First-principles data

trigonal SrPb2Te3 (P-3m1); PET-OMat-S (machine-learned potential); volume 36.5 Å³/atom
cubic TaCo2Al (Fm-3m), biaxial ε∥ = -0.5%, (001) plane; PET-OMat-S (machine-learned potential); volume 13.1 Å³/atom
hexagonal CaAgAs (P63mc); SCAN (remark: doubtful: this method may have relaxed the cell to another structure than the given one); volume 22.2 Å³/atom; vs experiment: CaAgAs (P-62m): volume 21.32 Å³/atom (diffraction)
trigonal CdB2C8N8 (P-3m1); PET-MAD-S 1.6+D3(BJ) (machine-learned potential); volume 16.4 Å³/atom